Calculated properties

Within PBEsol, CoPdNi2Si4 in Pm (+3% biaxial strain in the (001) plane) is found to have a V/N of 13 A^3/atom.

Si3Se4 in C2/m was studied in r2SCAN, where its average of the 6 shortest interatomic distances from the Si site equals 2.632 angstrom.

Pb3STe2 in Immm ((010) in-plane biaxial strain of +3%) was studied in PET-OMat-S (machine-learned potential), where its strain energy equals 18.34 meV per atom and its mean in-plane normal stress in the tension-positive convention equals 2.765 GPa.

Within HSE06, Zr4CrC2N3 in I4mm (remark: not the ground state) is found to have a net magnetization of 0.3 μB/atom.

Nb2GeAs3 in P-4m2 was studied in SG4, where its ΔEf equals -0.5 eV/atom.

Within LDA, Cl in Pbca (under 4 GPa) is found to have an effective mass of electrons of 0.71 m0.

Within PBEsol+DMFT, MnCo3Pt2Ni2 in P-4m2 (under 8 GPa) is found to have a largest paramagnetic-state d-shell local moment at long times of 3.534 μB and a largest instantaneous d-shell magnetic moment of 3.708 μB.

FeTaTe3 in P21/m (spins ferromagnetic) was studied in HSE06+D3(BJ) (remark: doubtful: it includes the strain energy of another functional's geometry), where its ΔEf equals -0.3 eV/atom.

NaNi2In2 in C2/m was studied in PET-OMat-S (machine-learned potential), where its V/N equals 20 A^3/atom.

Within PET-MAD-S 1.6 (machine-learned potential), RbCuF6 in R-3m is found to have a V/N of 15 A^3/atom.

Within PBEsol, BaSrZn6In in P-3m1 (P-3m1 atomic arrangement with 100% mixed pairs) is found to have a ΔEf of -0.2 eV/atom.

Mg2Sc6O in Fm-3m was studied in rev-vdW-DF2, where its near-Fermi-level density of states (DOS, window half-width ≈ 0.2 eV) equals 1.080 states/eV per atom.

Within v2-sregTM, SrCu2Si2 in I4/mmm (under 16 GPa) is found to have a near-Fermi-level density of states (DOS, window half-width ≈ 0.2 eV) of 0.297 states/eV per atom.

Within HSE06+D3(BJ), YOF in R-3m (with the lattice vectors of BiOF) is found to have a calculated smallest valence-to-conduction band gap at the same k-point of 6.265 eV.

Ta2W3Mo2 in R-3m (-1% biaxial strain in the (0001) plane) was studied in EAM (force field), where its V/N equals 16 A^3/atom.

omega-Ti (+1% axial strain in the [0001] direction) was studied in PET-OMat-S (machine-learned potential), where its V/N equals 17 A^3/atom. Experiment gives unstrained Ti (P63/mmc) a volume of 17.66 Å³/atom (diffraction).

YPtAlGe in Cmcm ((001) in-plane biaxial strain of -3%) was studied in BEEF-vdW, where its near-Fermi-level density of states (DOS, window half-width ≈ 0.2 eV) equals 0.456 states/eV per atom, its strain energy equals 18.51 meV per atom and its mean in-plane normal stress in the tension-positive convention equals -5.184 GPa.

10H-SiC in P3m1 was studied in GLLB-SC, where its hole effective mass mh* harmonically averaged over directions equals 0.623 m0. In experiments on SiC (6H, P63mc), the hole mass is 1 m_e (p-type, Hall measurements).

MnFe2CoNi in Fmm2 (-1% uniaxial strain along [010]) was studied in r2SCAN, where its near-Fermi-level density of states (DOS, window half-width ≈ 0.2 eV) equals 0.977 states/eV per atom, its spin polarization ratio near the Fermi energy equals 5.10 % and its largest on-site spin moment equals 2.614 μB.

Within r2SCAN, Mg3PbZn2S6 in P1 (on the lattice of Mg3HgZn2S6) is found to have a calculated smallest valence-to-conduction band gap at the same k-point of 2.337 eV.

Within r2SCAN+D3(BJ), C24H16S2 in P21/c (under 1.5 GPa) is found to have a V/N of 9 A^3/atom. As measured, C24H16S2 (P21/c) at ambient pressure has a volume of 10.14 Å³/atom (293 K, diffraction).

Within MACE-MPA-0 (machine-learned potential), Cd3PbS2Te2 in R3m (remark: without LO-TO splitting) is found to have a highest Γ-point phonon frequency of 219 cm^-1.

Within r2SCAN, MnCo4Al2In in Pmmm (remark: doubtful) is found to have a calculated Eg of 0.0 eV.

VCoSi in F-43m was studied in PBEsol, where its hole effective mass mh* harmonically averaged over directions equals 0.671 m0, its Hill-averaged shear modulus GH equals 113.7 GPa, its E_VRH equals 289.1 GPa, its stiffness matrix element C11 equals 354.1 GPa and its stiffness matrix element C12 equals 139.2 GPa.